{"formula": "orthorhombic MnCo₄Cd₂In", "sg": "Pmmm", "case": "at the lattice parameters of MnCo₄Al₂In", "xc": "PBEsol", "density of electronic states g(E) within roughly 0.2 eV on either side of the Fermi level [states/eV per atom]": 0.967, "highest spin magnetic moment among all atomic sites [Bohr magnetons]": 2.608}
{"formula": "AuNi2Sn", "sg": "P4/mmm", "xc": "PBEsol", "formation energy [eV atom⁻¹]": -0.14}
{"formula": "GaAl2BAs4", "sg": "R3m", "xc": "r²SCAN", "formation energy [eV atom⁻¹]": -0.30}
{"formula": "hexagonal PbTe", "sg": "P6₃/mmc", "case": "-0.8% uniaxial deformation along [112̄0]", "xc": "r²SCAN", "remark": "without LO-TO splitting", "top zone-centre optical mode [cm^-1]": 108, "measured": "unstrained PbTe (rock salt, Fm-3m): highest zone-centre phonon = 18 cm⁻¹ (5 K, optical spectroscopy)"}